Q: What does r²SCAN give for silver cobalt tin sulfide (Ag$_{2}$CoSnS$_{4}$) (I-4)?
A: The lattice constant a is 5.766 Å, the lattice constant c is 10.84 Å, the density is 4.806 g/cm³, the mean distance to the nearest neighbour is 2.365 Å, the shortest distance from Co to its first shell of neighbours is 2.278 Å and the longest distance from Co to its first shell of neighbours is 2.278 Å.

Q: What does HSE06 give for ordered Ga$_{0.25}$Al$_{0.75}$P$_{0.5}$As$_{0.5}$ (Cmm2)?
A: The lattice constant a is 7.878 Å, the lattice constant b is 7.879 Å, the lattice constant c is 5.573 Å, the density is 3.480 g/cm³ and the mean distance to the nearest neighbour is 2.398 Å.

Q: What does PBEsol give for plutonium iridium silicide (PuIr$_{2}$Si$_{2}$) (P4/nmm) (remark: not the ground state)?
A: The lattice constant a is 4.089 Å, the lattice constant c is 9.840 Å, the density is 13.82 g/cm³, the mean distance to the nearest neighbour is 2.532 Å, the shortest distance from Si to its first shell of neighbours is 2.368 Å and the longest distance from Si to its first shell of neighbours is 2.414 Å.

Task: estimate the HSE06 result for pyrochlore-type In$_{2}$Si$_{2}$O$_{7}$ (pressure: 5 GPa).
Answer: lattice constant a 9.360 Å, density 6.445 g/cm³, mean distance to the nearest neighbour 1.850 Å, shortest distance from Si to its first shell of neighbours 1.784 Å, longest distance from Si to its first shell of neighbours 1.784 Å and change in volume -1.859 %
Experimentally, In2Si2O7 (C2/m) at ambient pressure has a density of 5.112 g/cm³. Experimentally, In2Si2O7 (Fd-3m) at ambient pressure has a = 9.413 Å (powder, X-ray diffraction).

Task: estimate the r2SCAN+D3(BJ) result for C$_{6}$H$_{22}$Br$_{4}$N$_{2}$Sn (P-1) (pressure: 1 GPa).
Answer: lattice constant a 6.595 Å, lattice constant b 7.418 Å, lattice constant c 8.114 Å, density 2.500 g/cm³, mean distance to the nearest neighbour 1.244 Å and shortest distance from N to its first shell of neighbours 1.033 Å

Task: estimate the r2SCAN+D3(BJ) result for N$_{2}$S$_{3}$O (Cc).
Answer: lattice constant a 7.586 Å, lattice constant b 9.021 Å, lattice constant c 7.071 Å, density 2.157 g/cm³, mean distance to the nearest neighbour 1.545 Å and β of the conventional cell 116.9 °
As measured, it has a = 7.617, b = 9.23, c = 7.05 Å (93 K, X-ray diffraction, on the paper's own axes).

Task: estimate the r²SCAN result for ordered CuS$_{0.5}$Te$_{0.5}$ (R3m).
Answer: lattice constant a 3.772 Å, lattice constant c 60.27 Å, density 5.769 g/cm³, mean distance to the nearest neighbour 2.322 Å, shortest distance from S to its first shell of neighbours 2.194 Å and longest distance from S to its first shell of neighbours 2.278 Å

Q: What does r²SCAN give for CaMgMo2N6 (P1) (+2% biaxial strain in the (010) plane)?
A: The lattice constant a is 3.511 Å, the lattice constant b is 5.649 Å, the lattice constant c is 7.544 Å, the density is 3.946 g/cm³, the mean distance to the nearest neighbour is 1.824 Å and the shortest distance from Ca to its first shell of neighbours is 2.397 Å.

Q: What does r²SCAN give for silver chromium oxide (Ag$_{2}$Cr$_{2}$O$_{7}$) (C2/m)?
A: The lattice constant a is 7.325 Å, the lattice constant b is 9.041 Å, the lattice constant c is 4.897 Å, the density is 4.541 g/cm³, the mean distance to the nearest neighbour is 1.770 Å and the β of the conventional cell is 103.2 °.
Experimentally, Ag2Cr2O7 (P-1) has a density of 4.77 g/cm³ (298 K).

Task: estimate the PBEsol result for PdNi3 (C2/m) (spins ferromagnetic).
Answer: lattice constant a 8.363 Å, lattice constant b 2.574 Å, lattice constant c 4.377 Å, density 10.14 g/cm³, mean distance to the nearest neighbour 2.481 Å and β of the conventional cell 100.9 °

Q: What does r²SCAN give for AgCu2In5 (Cm)?
A: The lattice constant a is 9.394 Å, the lattice constant b is 3.163 Å, the lattice constant c is 11.36 Å, the density is 8.144 g/cm³, the mean distance to the nearest neighbour is 2.800 Å and the β of the conventional cell is 102.1 °.

Task: estimate the HSE06+D3 result for CS$_{2}$ (Cmce).
Answer: lattice constant a 6.640 Å, lattice constant b 5.570 Å, density 1.427 g/cm³, mean distance to the nearest neighbour 1.542 Å, shortest distance from C to its first shell of neighbours 1.542 Å and longest distance from C to its first shell of neighbours 1.542 Å
Experiment gives it a = 6.344, b = 5.524, c = 8.997 Å (single crystal, 143 K, single-crystal X-ray diffraction, on the paper's own axes) and a density of 1.554 g/cm³.

Q: What does PBEsol give for AuAg2Te2 (C2/m) (+2.4% biaxial strain in the (010) plane)?
A: The lattice constant a is 11.95 Å, the lattice constant b is 4.885 Å, the lattice constant c is 9.409 Å, the density is 9.277 g/cm³, the mean distance to the nearest neighbour is 2.761 Å and the shortest distance from Au to its first shell of neighbours is 2.732 Å.

Task: estimate the r2SCAN+D3(BJ) result for C$_{10}$H$_{12}$Cl$_{2}$CuN$_{4}$O$_{2}$ (P-1).
Answer: lattice constant a 3.752 Å, lattice constant b 7.320 Å, lattice constant c 11.38 Å, density 1.903 g/cm³ and mean distance to the nearest neighbour 1.253 Å
Experiment gives it a = 3.784, b = 7.42, c = 11.566 Å (single crystal, 123 K, single-crystal X-ray diffraction, on the paper's own axes).

Task: estimate the PBEsol result for RuPd$_{3}$Ge$_{2}$Si$_{2}$ (P4mm) (+0.75% (001) biaxial strain).
Answer: lattice constant a 3.367 Å, lattice constant c 10.23 Å, density 8.897 g/cm³, mean distance to the nearest neighbour 2.482 Å, shortest distance from Pd to its first shell of neighbours 2.462 Å and longest distance from Pd to its first shell of neighbours 2.962 Å

Task: estimate the PBEsol result for the Sc-Co-Ga compound Sc$_{3}$Co$_{2}$Ga (P4/mmm) (NM calculation).
Answer: lattice constant a 3.120 Å, lattice constant c 9.717 Å, density 5.661 g/cm³ and mean distance to the nearest neighbour 2.695 Å

Q: What does r²SCAN give for TiSiGe (Amm2) (+0.75% (010) biaxial strain)?
A: The lattice constant a is 3.641 Å, the lattice constant b is 3.574 Å, the lattice constant c is 14.10 Å, the density is 5.381 g/cm³, the mean distance to the nearest neighbour is 2.550 Å and the shortest distance from Ge to its first shell of neighbours is 2.464 Å.

Q: What does r²SCAN give for Pt8Al (I4/mmm) (-2% uniaxial strain along [001])?
A: The lattice constant a is 8.395 Å, the lattice constant c is 3.836 Å, the density is 19.50 g/cm³, the mean distance to the nearest neighbour is 2.726 Å, the shortest distance from Pt to its first shell of neighbours is 2.715 Å and the longest distance from Pt to its first shell of neighbours is 2.860 Å.

Task: estimate the r²SCAN result for Nb5MoCo4 (P4/mmm) (-0.5% biaxial strain in the (001) plane).
Answer: lattice constant a 3.180 Å, lattice constant c 14.30 Å, density 9.138 g/cm³, mean distance to the nearest neighbour 2.653 Å, shortest distance from Nb to its first shell of neighbours 2.621 Å and longest distance from Nb to its first shell of neighbours 3.180 Å

Q: What does r²SCAN give for ZrSnSi$_{2}$O$_{8}$ (I-4) (-3% (001) biaxial strain)?
A: The lattice constant a is 4.564 Å, the lattice constant c is 11.03 Å, the density is 5.698 g/cm³, the mean distance to the nearest neighbour is 1.705 Å, the shortest distance from Si to its first shell of neighbours is 1.629 Å and the longest distance from Si to its first shell of neighbours is 1.639 Å.

Q: What does r²SCAN give for Ti$_{4}$MoGeSi$_{2}$ (Imm2) (-2.4% (001) biaxial strain)?
A: The lattice constant a is 3.592 Å, the lattice constant b is 4.158 Å, the lattice constant c is 15.78 Å, the density is 5.867 g/cm³, the mean distance to the nearest neighbour is 2.662 Å and the shortest distance from Si to its first shell of neighbours is 2.659 Å.

Task: estimate the r²SCAN result for the Ti-Nb-W-Cu compound Ti$_{4}$NbW$_{3}$Cu$_{4}$ (P-1).
Answer: lattice constant a 6.327 Å, lattice constant b 6.329 Å, lattice constant c 9.405 Å, density 10.20 g/cm³, mean distance to the nearest neighbour 2.638 Å and shortest distance from Nb to its first shell of neighbours 2.719 Å

Q: What does HSE06+D3 give for Te$_{2}$O$_{2}$SeS (Pm) (remark: doubtful: two programs disagree under rev-vdW-DF2)?
A: The lattice constant a is 4.421 Å.

Q: What does r²SCAN give for the Au-Ag-Cu-Sn compound Au$_{7}$AgCuSn$_{3}$ (Imm2)?
A: The lattice constant a is 4.203 Å, the lattice constant b is 4.236 Å, the lattice constant c is 24.90 Å, the density is 14.28 g/cm³, the mean distance to the nearest neighbour is 2.918 Å and the shortest distance from Cu to its first shell of neighbours is 2.837 Å.

Q: What does r²SCAN give for the Ni-Pt-Ag-Cu compound NiPtAg$_{4}$Cu$_{10}$ (Pm) (uniaxial strain ∥ [001]: -3%)?
A: The lattice constant a is 4.607 Å, the lattice constant b is 2.734 Å, the lattice constant c is 16.63 Å, the density is 10.49 g/cm³, the mean distance to the nearest neighbour is 2.541 Å and the shortest distance from Ag to its first shell of neighbours is 2.636 Å.

Q: What does r2SCAN+D3(BJ) give for WCl3Br (C2/m) (at 2 GPa)?
A: The lattice constant a is 11.60 Å, the lattice constant b is 6.545 Å, the lattice constant c is 7.870 Å, the density is 5.448 g/cm³, the mean distance to the nearest neighbour is 2.372 Å and the shortest distance from Br to its first shell of neighbours is 2.634 Å.

Task: estimate the r2SCAN+D3(BJ) result for titanium molybdenum sulfide (TiMo$_{2}$S$_{6}$) (Cm).
Answer: lattice constant a 12.20 Å, lattice constant b 3.214 Å, lattice constant c 9.568 Å, density 4.415 g/cm³, mean distance to the nearest neighbour 2.394 Å and β of the conventional cell 119.9 °

Task: estimate the r²SCAN result for gold vanadium oxide (AuVO$_{2}$) (R-3m) (pressure: 15 GPa).
Answer: lattice constant a 2.753 Å, lattice constant c 20.02 Å, density 10.61 g/cm³, mean distance to the nearest neighbour 2.010 Å and mean distance from the O site to its 4 nearest neighbours 2.010 Å

Task: estimate the r²SCAN result for ordered Cs$_{0.5}$Rb$_{0.5}$CuF$_{3}$ (I422) (pressure: 4 GPa) (remark: doubtful).
Answer: lattice constant a 5.939 Å, lattice constant c 7.891 Å, mean distance to the nearest neighbour 2.098 Å, shortest distance from Cu to its first shell of neighbours 1.875 Å and longest distance from Cu to its first shell of neighbours 1.973 Å

Task: estimate the PBEsol result for the Mn-Fe-Co compound Mn$_{5}$Fe$_{2}$Co$_{3}$ (P4/mmm).
Answer: lattice constant a 2.791 Å, lattice constant c 14.00 Å, density 8.574 g/cm³, mean distance to the nearest neighbour 2.414 Å, shortest distance from Fe to its first shell of neighbours 2.404 Å and longest distance from Fe to its first shell of neighbours 2.410 Å

Q: What does r²SCAN give for strontium silver sulfide (SrAg$_{2}$S$_{2}$) (P-3m1)?
A: The lattice constant a is 4.284 Å, the lattice constant c is 7.020 Å, the density is 5.470 g/cm³ and the mean distance to the nearest neighbour is 2.724 Å.

Task: estimate the r2SCAN+D3(BJ) result for C$_{16}$H$_{28}$CuN$_{2}$O$_{2}$ (C2/c).
Answer: lattice constant a 11.03 Å, lattice constant b 9.628 Å, lattice constant c 15.94 Å, density 1.357 g/cm³, mean distance to the nearest neighbour 1.140 Å and β of the conventional cell 96.04 °